Simulation summary

We ran DFT-PBE on K2HgSnSe4 [I-42m, #121] and found that its volume is 30.4 Å³ per atom. When K2HgSnSe4 (I-42m) is measured, the volume is 28.27 Å³/atom (diffraction). We ran DFT-r2SCAN on VWO4 [C2/m, #12] and found that its largest atomic moment is 1.39 μB, its magnetisation is 0.37 T, its size of the spin polarisation at Fermi level is 100 % and its lead of parallel spins over the best other order is 9 meV per magnetic atom. When NiFeIO6 [P42nm] is calculated with r2SCAN+U, the largest atomic moment is 4.00 μB, the magnetisation is 0.36 T and the lead of parallel spins over the best other order is -41 meV per magnetic atom. We ran DFT-HSE06 on Cs2H17 [P3, #143] and found that its calculated least direct gap is 3.76 eV. We ran r2SCAN+rVV10 on BeHF [C2/m, #12] and found that its magnetic moment is 0.00 μB per atom. We ran DFT-r2SCAN on α-CsReO4 [I41/amd] and found that its formation energy is -2.05 eV per atom. As measured, CsReO4 (Pnma) has a formation enthalpy of -1076 kJ/mol, or -1.859 eV/atom (298 K). When Cd5OS4 [I-4m2, #119] is calculated with DFT-r2SCAN, the magnetic moment is 0.00 μB per atom. We ran DFT-r2SCAN on Ca(N3)2 [P-1] and found that its density is 1.64 g/cm³ and its energy above competing phases is 141 meV/atom. In the lab, Ca(N3)2 (Fddd) shows a density of 2.2 g/cm³. When Ta2VC2 [R-3m, #166] is calculated with r2SCAN+rVV10, the formation energy is -0.65 eV per atom. When γ-lead orthovanadate is calculated with DFT-PBE, the density is 7.22 g/cm³, the energy above competing phases is 30 meV/atom and the cohesive energy is 5.31 eV/atom. When CsPbSb [Imm2, #44] is calculated with DFT-r2SCAN, the electronic permittivity by r2SCAN is 11.96. We ran DD-r2SCANH with spin-orbit coupling on CsCuO2 [Cmcm, #63] and found that its excess of the least direct gap over the band gap by DD-r2SCANH is 0.27 eV.